Simulation summary

When the (110) surface of NiAu3 (P4/mmm) (10.2 Å film) is calculated with r2SCAN, the calculated energy band gap is 0.00 eV.
When a (11-20) slab of Hg2Ca (P6/mmm) (12.2 Å slab) is calculated with r2SCAN (remark: doubtful), the DOS within ~0.2 eV of E_F is 0.584 states/eV per atom.
When a Sn atom occupying a Si lattice site in cubic perovskite strontium metasilicate (1 out of 8) is calculated with rVV10 (remark: doubtful: it includes the strain energy of another functional's geometry), the substitutional energy is 2.70 eV.
We ran r2SCAN on a (11-20) slab of vanadium monoxide (R-3m) (9.2 Å slab) (remark: doubtful) and found that its calculated energy band gap is 0.00 eV.
When the (010) surface of AgCu9 (C2/m) (7.2 Å film) is calculated with HSE06 (remark: doubtful: it includes the strain energy of another functional's geometry), the surface energy σ is 1.30 J/m2.
We ran HSE12 on a (010) slab of terbium tantalate (C2/c) (10.9 Å slab) and found that its E_vac − E_CBM is 2.49 eV.
We ran vdW-DF2 on a Cu atom occupying a Zn lattice site in SnZnAu2Sr (I-4m2) (1 out of 5) and found that its DOS within ~0.4 eV of E_F is 0.450 states/eV per atom.
When a Pt atom occupying an Ag lattice site (site 1 of 2) in SnAg2Au (I-4m2) (1 out of 16) is calculated with SG4 (remark: doubtful: it includes the strain energy of another functional's geometry), the substitutional energy is -0.37 eV.
When BaS3 (Aea2) is calculated with LDA, the atomic volume is 26.1 Å³/atom. As measured, BaS3 (P21212) has a volume of 24.16 Å³/atom (diffraction).
We ran HSE06 on a neutral Ru vacancy in V2Ru3Ir3 (P-6m2) (24-atom cell) and found that its DOS within ~0.4 eV of E_F is 0.642 states/eV per atom.
When Se substituting for Br in Cs2SnBr2Cl4 (I4/mmm) (1 in 8) is calculated with r2SCAN, the length of lattice vector a is 7.648 Å, the unit-cell edge length c is 10.35 Å, the d_avg (doped site to nearest atom) is 2.582 Å and the per-atom volume change ΔV/V_0 is -0.023 %.
We ran PET-MAD-S 1.6 (machine-learned potential) on a neutral B-on-Al antisite in Mg3AlB8 (P6/mmm) (48-atom cell, from the pure elements) and found that its defect formation enthalpy ΔH_f is 3.24 eV.
When a neutral Ge vacancy in Sr2Ga2Ge (C2/m) (30-atom cell, from the pure elements) is calculated with PET-OMat-S (machine-learned potential), the defect formation enthalpy ΔH_f is 1.74 eV.
We ran r2SCAN+rVV10 on the (100) surface of Ca2PtO4 (Pbam) (11.4 Å film) and found that its calculated smallest valence-to-conduction band gap at the same k-point is 0.758 eV.
We ran PBEsol on In7Mg2Ba3 (R-3m) and found that its formation energy from the elements is -0.41 eV/atom.
When CuRhIrSi (F-43m) is calculated with HSE06 (remark: doubtful: the average over energy may be far from the value at the Fermi level itself, and can even change the other way), the DOS within ~0.4 eV of E_F is 0.241 states/eV per atom.
When Ga substituting for Al (next to 6 Rh and 2 Ru) in RuRh5Al6 (Immm) (1 in 12) is calculated with rev-vdW-DF2, the DOS within ~0.4 eV of E_F is 0.179 states/eV per atom.
When a neutral Ni-on-Fe antisite in Fe2Ni7 (P-62m) (27-atom cell) is calculated with PBEsol, the mean outward relaxation of the nearest neighbours around the defect is -0.001 Å and the maximum displacement of a host atom from its unrelaxed position is 0.030 Å.
When a neutral F vacancy in a sheet of YFBr2 (36-atom cell, from the pure elements) is calculated with r2SCAN, the defect formation enthalpy ΔH_f is 6.92 eV.
We ran PBEsol on a (101) slab of La2Sb (P4/nmm) (16.4 Å slab) and found that its surface energy σ is 1.02 J/m2.
When Cu8Ir (I4/mmm) is calculated with PET-OMAD-S (machine-learned potential) (remark: without LO-TO splitting), the highest optical phonon frequency at Γ is 239 1/cm.
When the (100) surface of Al3PAs2 (I-4m2) (6.0 Å film) is calculated with HSE06, the calculated smallest valence-to-conduction band gap at the same k-point is 1.142 eV.
When Nb2Ta2Ti2C3 (C2/m) is calculated with PBEsol, the length of lattice vector a is 10.70 Å, the lattice constant b is 3.119 Å, the unit-cell edge length c is 7.562 Å, the density is 9.348 g/cm^3, the average nearest-neighbor distance is 2.125 Å and the angle between the a and c axes of the conventional cell is 107.0 degrees.
We ran r2SCAN+SOC on Sn3AlAuAg11 (P4/mmm) (remark: doubtful) and found that its DOS within ~0.4 eV of E_F is 0.266 states/eV per atom.